Computed values

Calculations on C-site N (N_C) (next to 6 Mo) in TaNbMo₂C₂ in #156 (25% N) with DFT-LDA yield a lattice constant a of 3.068 Å, a lattice constant c of 18.82 Å, a mean distance from the doped site to its 6 nearest neighbours of 2.084 Å and a change in volume per atom of -0.163 %.
With DFT (PBEsol), we obtain for SrGa₂Al₂(010) surface in #12 (6.6 Å film) a surface energy of 0.89 J/m².
With r2SCAN meta-GGA, we obtain for a (111) thin film of scandium (about 8 Å thick, with Zr for the outermost Sc) a density of states within about 0.2 eV of the Fermi level of 2.371 states/eV per atom.
With DFT (PBE), we obtain for Si-site Ga (Ga_Si) in GeSiN₂O in #8 (16.7% Ga) a calculated gap between filled and empty levels of 0.000 eV.
Calculations on Pb₂SSe(112̄0) surface in #166 (8.5 Å film) with LAK (remark: doubtful: it includes the strain energy of another functional's geometry) yield a surface energy of 0.23 J/m².
With HSE06@PBE, we obtain for GaAlN₂ in #156 a calculated band gap of 4.24 eV.
With DFT (PBEsol), we obtain for P-site S (S_P) (site 1 of 5) in GaAl₅P₅As in #8 (20% S) a calculated widest gap near the Fermi level of 1.355 eV and a calculated gap between filled and empty levels of 0.000 eV.
Calculations on TiNbO₄(100) surface in #119 (7.8 Å film) with DFT (PBEsol) yield a work function of 3.85 eV.
Calculations on a two-dimensional (2D) nanosheet of hexagonal H₂CdO₂ (3 layers) with DFT (PBEsol) yield an ionization potential of 4.28 eV.
Calculations on Si₆CN₇ in #143 (far pair) with DFT (PBEsol) (remark: doubtful: the moment doesn't fit the electron count, so bands are partly filled on this k-mesh) yield a calculated widest gap near the Fermi level of 2.812 eV and a calculated gap between filled and empty levels of 0.000 eV.
Calculations on a two-dimensional (2D) nanosheet of MgSnI₆ with DFT (PBE) yield a mean distance to the nearest neighbour of 2.920 Å, a height between the outermost atoms of 3.391 Å, a lattice constant a of 7.380 Å and a mean distance from I to its 2 nearest neighbours of 2.926 Å.
Calculations on Mn-site Ti (Ti_Mn) in Heusler Co₂MnGa in #225 (1 in 8) with DFT (PBEsol) yield a density of states within about 0.4 eV of the Fermi level of 0.573 states/eV per atom, a spin polarisation near the Fermi level of 63.64 %, a net spin moment of the cell of 29.48 μB and a largest spin moment on one atom of 2.642 μB.
Calculations on Ca₃GeO in #74 with r2SCAN+D3(BJ)-ATM yield a calculated widest gap near the Fermi level of 0.390 eV and a calculated gap between filled and empty levels of 0.390 eV. In the lab, it shows a band gap of 0.8 eV (powder, diffuse reflectance).
With DFT (PBE), we obtain for the neutral Al self-interstitial (Alᵢ) in Al₄Sb₃P in #215 (32-atom cell, from the pure elements) (remark: doubtful: it includes the strain energy of another functional's geometry) a formation energy of 1.85 eV.
Calculations on LiSc₂Ga₂ in #127 with PET-MAD-S 1.6 (machine-learned potential) (remark: without LO-TO splitting) yield a highest zone-center phonon frequency of 390 cm⁻¹.
With PET-OMat-S (machine-learned potential), we obtain for B₆N₃AsP₂ in #157 a longitudinal speed of sound in a polycrystal of 10.35 km/s, a transverse speed of sound in a polycrystal of 6.300 km/s and an elastic Debye temperature of 991.0 K.
With r2SCAN+rVV10, we obtain for WSiC₂ in #160 a density of states within about 0.4 eV of the Fermi level of 0.374 states/eV per atom.
Calculations on rutile vanadium dioxide(100) surface (4.6 Å film) with DFT (PBE) yield a work function of 5.52 eV. Measurements on VO2 (P21/c) find a work function of 4.81 eV.
With DFT (PBEsol), we obtain for a (001) thin film of indium (about 9 Å thick, with Au for the outermost In) a mean distance to the nearest neighbour of 2.773 Å, a height between the outermost atoms of 4.999 Å and a distance from a replaced site to the nearest atom of the rest of the film of 2.773 Å.
With DFT (PBEsol), we obtain for a neutral Ge-on-Ga antisite defect (Ge_Ga) in CaGaGe in #194 (36-atom cell) a density of states within about 0.4 eV of the Fermi level of 0.234 states/eV per atom.
Calculations on a sheet of Sn2GeSSe5 in Cm (2 layers) with PBEsol+D3(BJ) (remark: doubtful) yield an ionization potential of 5.83 eV.
With DFT (PBEsol), we obtain for InCu₃O₂ in #166 a bulk modulus of 58 GPa.
Calculations on alpha-bismuth(0001) surface (3.9 Å film) with DFT (PBEsol) yield a surface energy of 0.25 J/m². Experimentally, Bi (phase not stated) has a mean surface energy of 0.521 J/m² (512 K, in vacuum or argon).
Calculations on hexagonal lithium peroxide with r2SCAN meta-GGA (remark: doubtful: it includes the strain energy of another functional's geometry) yield a formation energy of -1.60 eV per atom. In the lab, it shows a formation enthalpy of -633.9 kJ/mol for Li2O2 (hexagonal, 298 K).
Calculations on a (001) thin film of iron monosilicide (about 9 Å thick) with revPBE (remark: doubtful) yield a work function of 4.44 eV.
Calculations on fcc scandium dihydride(110) surface (8.4 Å film) with PET-OMAD-S (machine-learned potential) yield a surface energy of 1.33 J/m².
Calculations on In2GaBAl4N8 in Cm with DFT (PBEsol) yield a mean electron effective mass of 0.24 electron masses.
Calculations on a neutral Al-on-Cu antisite defect (Al_Cu) in chalcopyrite copper aluminum diselenide (32-atom cell, from the pure elements) with SevenNet-l3i5+D3(BJ) (machine-learned potential) yield a formation energy of 0.48 eV.
Calculations on InGa₂P₂As(100) surface in #44 (6.1 Å film) with DFT (PBE) yield a mean distance to the nearest neighbour of 2.420 Å, a distance between the film's outermost nuclei of 4.761 Å and a shortest distance between two atoms of 2.350 Å.
With SevenNet-0+D3(BJ) (machine-learned potential), we obtain for ZrSn₃S₈ in #166 an elastic constant C44 of 17.11 GPa and a Poisson's ratio (Hill average) of 0.282.
Calculations on In6Ga2P6AsSb in Cm with PBE+D3 (remark: doubtful: it includes the strain energy of another functional's geometry) yield a formation energy of -0.26 eV per atom.
Calculations on a neutral Al vacancy (V_Al) (next to 1 As and 3 P) in Al₂PAs in #160 (28-atom cell, from the pure elements) with DFT (PBE) yield a formation energy of 4.82 eV.